Calculated properties

At the r2SCAN+rVV10 level, the (30$\bar{3}$1) surface of TaCsS$_{3}$ in P6$_{3}$/mmc shows a surface energy of 0.24 J/m2.
According to r2SCANh, CoAuO2 in P63/mmc has a calculated band gap of 1.27 eV.
At the isotropic Eliashberg theory in r2SCAN level, MgLi$_{2}$B$_{2}$ in R$\bar{3}$m (spin-orbit: if heavy) shows a superconducting temperature by isotropic Eliashberg theory of 1.7 K.
According to r²SCAN, Ga$_{5}$CuHf$_{2}$ in P4/mmm has a phonon-limited resistivity at 300 K along the best direction of 10.57 μΩ cm, a ratio of the highest to the lowest resistivity by direction of 1.04, a phonon-limited resistivity at 77 K by Ziman's formula in r2SCAN of 1.86 μΩ cm, a rise of the phonon-limited resistivity with temperature at 300 K in r2SCAN of 0.355 % per K, a Drude lifetime of the electrons at 300 K in r2SCAN of 12.9 fs and a plasma energy in r2SCAN of 5.92 eV.
According to r²SCAN, L12 Pd$_{3}$Fe in Pm$\bar{3}$m has a bulk modulus of 187 GPa. As measured, Pd3Fe (Pm-3m) has a bulk modulus of 183 GPa (atomically ordered cubic (Cu3Au type), high-pressure powder neutron diffraction).
At the HSE level, OsRuReB$_{6}$ in Ama2 shows a volume of 8.8 Å³/atom.
At the r2SCAN+U level, NpGd$_{2}$O$_{6}$ in Immm shows a highest vibration at Γ, without the longitudinal shift of 628 cm⁻¹, a share of the strongest infrared line in the strength of all of 30 %, a strength of the strongest infrared line of 2522 km/mol per formula unit and a strength per volume of all the infrared lines of 72.68 km/mol per Å³.
According to r2SCAN+rVV10, LiGeTaO$_{5}$ in P2$_{1}$/c has a bulk modulus of 103 GPa.
At the r2SCAN+rVV10 level, Mo$_{3}$Sb$_{5}$Te$_{2}$ in I4/mmm shows a volume of 22.1 Å³/atom.
According to r²SCAN, Ti5HgB8 in P-6m2 has a density of 6.25 g/cm³, an energy above competing phases of 2 meV/atom, a cohesive energy of 6.22 eV/atom and a states at Fermi level of 0.20 per eV per atom.
At the r²SCAN level, the (111) surface of Sr$_{3}$BaOTe$_{3}$ in P4/nmm (remark: perhaps lowered by a distortion) shows a surface energy of 0.37 J/m2.
At the r2SCAN+rVV10 level, MgNaCs$_{3}$Se$_{2}$I$_{2}$ in I$\bar{4}$m2 shows a formation energy of -1.58 eV/atom.
According to HSE, MnSiN$_{2}$ (manganese silicon nitride) in I$\bar{4}$2d has a calculated least direct gap of 3.82 eV.
At the r²SCAN level, the (111) surface of Cd$_{3}$Li in Pm$\bar{3}$m shows a work function of 4.04 eV.
According to r2SCAN+rVV10, the (221) surface of Ba$_{3}$GeO in Pm$\bar{3}$m has a surface energy of 0.68 J/m2.
At the r2SCANh level, TiGeWO$_{6}$ in Cmmm shows a magnetic moment of 0.00 μB/atom.
At the r2SCAN's bands fitted to HSE06's (with spin-orbit coupling) level, Ge$_{4}$SbTe$_{4}$ in P3m1 (temperature: 300, bands: hse06, carriers: electrons, doping: 19) shows a band gap of the bands used, in HSE06 with spin-orbit coupling of 0.18 eV.
According to HSE, In$_{2}$Zn$_{3}$F$_{8}$ in C2/m has a calculated least direct gap of 3.74 eV.
According to GGA-PBEsol, InPd$_{2}$Ca in Fm$\bar{3}$m has a formation energy of -0.65 eV/atom.
According to HSE, MgKBO$_{3}$ in P2$_{1}$3 (temperature: 300) has a lattice thermal conductivity along c at 300 K by the Boltzmann equation in HSE06 of 2.24 W/(m K).
According to r2SCAN+rVV10, BiInSe in Pnma has a calculated band gap of 0.84 eV.
According to r2SCAN+rVV10, the (10-2) surface of Ca2AlGeO6 in P21/c has a work function of 6.31 eV.
At the r²SCAN level, Ru$_{2}$BaO$_{8}$ in Fddd shows a formation energy of -1.32 eV/atom.
At the r²SCAN level, Ga$_{19}$Pt$_{8}$Sc$_{3}$ in P6$_{3}$/mmc shows a density of 9.93 g/cm³, an energy above competing phases of 14 meV/atom, a cohesive energy of 4.42 eV/atom and a states at Fermi level of 0.37 per eV per atom.
At the r²SCAN level, AlMo$_{2}$Si$_{3}$ in P3$_{1}$12 shows a formation energy of -0.45 eV/atom.
At the HSE level, Ta$_{2}$Pa$_{4}$Cu$_{3}$Ag$_{3}$N$_{12}$ in P$\bar{6}$2m shows a volume of 15.2 Å³/atom.
According to Eliashberg theory (on r2SCAN's linear response, with PBEsol's spin-orbit correction), Sc$_{4}$SiBiTe$_{2}$ in R$\bar{3}$m (spin-orbit: if heavy) has a superconducting temperature by isotropic Eliashberg theory in r2SCAN, with any correction for spin-orbit coupling of 0.0 K, a superconducting temperature by anisotropic Eliashberg theory in r2SCAN, with any correction for spin-orbit coupling of 0.0 K, an electron-phonon coupling λ in r2SCAN, with any correction for spin-orbit coupling of 0.19, a logarithmic mean energy of the phonons that couple in r2SCAN, with any correction for spin-orbit coupling of 17.8 meV, a Sommerfeld coefficient γ in r2SCAN, with any correction for spin-orbit coupling of 7.41 mJ/(mol K²) and a product of λ and the phonons' mean square energy of 87 meV².
At the r2SCAN+rVV10 level, the (10$\bar{2}$) surface of B$_{25}$C$_{6}$N$_{25}$ in Pm shows a surface energy of 1.13 J/m2.
According to PBEsol, for the best-conducting or the mean polarisation, Sr3Ca2ZrIr in P4/nmm (wavelength: 633, thickness: 10) (remark: above a zero of ε1 at 3.15 eV that is too damped to count) has an energy of the lowest plasmon for the best-conducting or the mean polarisation of 9.54 eV.
According to r2SCAN+rVV10, Cd$_{3}$Au$_{2}$ in P$\bar{3}$m1 has a spin polarisation of the current, negative for the minority spin of 0.00 %, a root-mean-square Fermi velocity of 11.66 10⁵ m/s, a lowest plasma frequency of any direction of 7.16 eV, a resistivity times mean free path of 10.9 10⁻¹⁶ Ω m², a resistivity times mean free path, along the best axis of 10.7 10⁻¹⁶ Ω m² and a resistivity times mean free path, along the worst axis of 11.3 10⁻¹⁶ Ω m².
At the r²SCAN level, half-Heusler SnPtHf shows a bulk modulus of 153 GPa.
At the r²SCAN level, the (0001) surface of Hf$_{6}$O in R$\bar{3}$ shows a work function of 4.19 eV.